Formula	Space group	Case	Method	Remark	Result	experiment
Sc2Zr2O7	Fd-3m	-	HSE06+BSE	-	refractive index at 589 nm with excitons 2.238	-
AlN	Fm-3m	-1.2% biaxial strain in the (001) plane	DFT-PBEsol	-	lowest optical phonon at the zone centre (negative if imaginary) 420.4 cm⁻¹; mean lattice thermal conductivity at 300 K 87.79 W/(m K); lattice thermal conductivity across the c axis at 300 K 90.38 W/(m K); lattice thermal conductivity along the c axis at 300 K 82.61 W/(m K); mean lattice thermal conductivity at 300 K with a single isotope of each element 87.88 W/(m K)	AlN (P63mc): thermal conductivity 2.5 W/(cm K) (single crystal, 300 K, grown by sublimation); unstrained AlN (hexagonal, P63mc): thermal conductivity 285 W/(m K); unstrained AlN (wurtzite, P63mc): thermal conductivity 2.85 W/(cm K) (300 K, highest measured value)
trigonal AsCu	P-3m1, trigonal	-	DFT-PBEsol	-	formation energy 0.13 eV per atom	-
hexagonal BaCdOSe	P6<sub>3</sub>mc, hexagonal	-	DFT-PBEsol	-	calculated smallest direct gap 1.580 eV	-
tetragonal Al<sub>3</sub>Cu<sub>3</sub>NbTa	P4mm, tetragonal	-	DFT-HSE06	-	bulk modulus 142 GPa	-
tetragonal HfIn<sub>2</sub>Sn	I-4m2, tetragonal	-	DFT-r2SCAN	-	density of states within about 0.2 eV of the Fermi level 0.343 states/eV per atom; mean Fermi velocity 6.024 10⁵ m/s	-
trigonal AuCu<sub>2</sub>In<sub>2</sub>	P3m1, trigonal	-	SG4	-	density of states within about 0.2 eV of the Fermi level 0.258 states/eV per atom	-
tetragonal HgTi	P4/mmm, tetragonal	-	DFT-r2SCAN	-	volume 18.6 Å³ per atom	volume 18.29 Å³/atom (diffraction)
HfSnS4	P3m1	+1.5% uniaxial strain along [1-100]	HSE06+D3	-	calculated band gap 2.04 eV	-
tetragonal Be<sub>2</sub>SeTe	I-42d, tetragonal	(100) biaxial strain, ε = +1.5%	DFT-r2SCAN	-	static dielectric constant 8.1	-
CaPdAu6	I4/mmm	-	PET-MAD-S 1.6 (machine-learned potential)	without LO-TO splitting	highest zone-center phonon 242 cm⁻¹	-
RbLiHgF6	P312	on the lattice of KLiHgF6	DFT-r2SCAN	-	lowest optical phonon at the zone centre (negative if imaginary) -151.2 cm⁻¹	-
tetragonal Cd<sub>4</sub>Se<sub>5</sub>Sn	I-4, tetragonal	(001) biaxial strain, ε = +3%	DFT-r2SCAN	-	strain normal to the (001) plane -4.825 %	-
tetragonal AuCu<sub>4</sub>	I4/m, tetragonal	-	HISS	-	lowest optical phonon at the zone centre (negative if imaginary) 113.6 cm⁻¹	-
trigonal As<sub>2</sub>B<sub>3</sub>Sb	P3m1, trigonal	(10-10) biaxial strain, ε = -0.75%	DFT-r2SCAN	-	lowest optical phonon at the zone centre (negative if imaginary) 102.5 cm⁻¹; mean lattice thermal conductivity at 300 K 344.0 W/(m K); lattice thermal conductivity across the c axis at 300 K 417.7 W/(m K); lattice thermal conductivity along the c axis at 300 K 196.6 W/(m K); mean lattice thermal conductivity at 300 K with a single isotope of each element 418.5 W/(m K)	-
monoclinic F<sub>6</sub>SbTl	C2/m, monoclinic	(001) biaxial strain, ε = +1%	DFT-HSE06	-	calculated smallest direct gap 5.539 eV	-
monoclinic CN<sub>2</sub>TaV<sub>2</sub>	Cm, monoclinic	-	DFT-r2SCAN	-	volume 9.6 Å³ per atom	-
K5InO2S	P4/mmm	-	DFT-HSE06	-	density of states within about 0.2 eV of the Fermi level 0.190 states/eV per atom; shear modulus (Hill average) 12.82 GPa; Young's modulus (Hill average) 31.69 GPa; elastic constant C11 37.79 GPa; elastic constant C12 5.51 GPa; elastic constant C13 12.35 GPa	-
Hf2TaNbC4	Pmm2	-	DFT-PBEsol	-	elastic Debye temperature 605.5 K	-
YPdZn	Cmcm	-	HISS	-	calculated band gap 0.00 eV	-
TeZn	-	under uniaxial strain of +0.5% in the [111] direction	LDA+SOC	-	volume 27.2 Å³ per atom	unstrained TeZn (F-43m): volume 28.22 Å³/atom (diffraction)
trigonal GaMg<sub>2</sub>Pd<sub>3</sub>	P-3m1, trigonal	at the lattice parameters of Mg<sub>2</sub>Pd<sub>3</sub>Sn	DFT-r2SCAN	-	mean distance to the nearest neighbour 2.722 Å; mean distance from the Ga site to its 8 nearest neighbours 2.757 Å	-
MgZn5S3Se3	P3m1	+2.4% biaxial strain in the (0001) plane, other dimensions held	DFT-PBEsol	without LO-TO splitting	highest zone-center phonon 341 cm⁻¹	-
hexagonal Si<sub>3</sub>Sn	P-6m2, hexagonal	under uniaxial strain of +0.5% in the [0001] direction	DFT-PBEsol	-	calculated band gap 0.00 eV	-
Ta2NbB4	Immm	-	DFT-r2SCAN	-	density of states within about 0.2 eV of the Fermi level 0.262 states/eV per atom	-
tetragonal Mg<sub>2</sub>Pd<sub>3</sub>Sc	P4/mmm, tetragonal	under uniaxial strain of +1.5% in the [110] direction	sX-LDA	-	density of states within about 0.2 eV of the Fermi level 0.383 states/eV per atom	-
orthorhombic AsIn<sub>3</sub>P<sub>2</sub>	C222, orthorhombic	-	DFT-PBEsol	without LO-TO splitting	highest zone-center phonon 320 cm⁻¹	-
Ba2NiGe	R3m	-	DFT-HSE06	-	formation energy -0.39 eV per atom	-
EuZn3In	I4mm	-	DFT-HSE06	-	lowest optical phonon at the zone centre (negative if imaginary) 40.03 cm⁻¹	-
tetragonal NiZr<sub>3</sub>	P4/mmm, tetragonal	-	MACE-MPA-0 (machine-learned potential)	-	shear modulus (Hill average) 34.46 GPa; Young's modulus (Hill average) 93.41 GPa; elastic constant C11 164.2 GPa; elastic constant C12 64.38 GPa; elastic constant C13 91.83 GPa; elastic constant C33 145.1 GPa	-
L12 GeNi<sub>3</sub>	Pm-3m, cubic	+1.6% uniaxial deformation along [111], cell otherwise fixed	DFT-PBEsol	-	density of states within about 0.2 eV of the Fermi level 0.603 states/eV per atom; mean Fermi velocity 1.430 10⁵ m/s; energy relative to the unstrained cell 3.212 meV/atom; uniaxial stress, positive in tension 5.700 GPa	-
AgYGaSn	Pmmm	-	DFT-PBEsol	-	lowest optical phonon at the zone centre (negative if imaginary) 66.79 cm⁻¹	-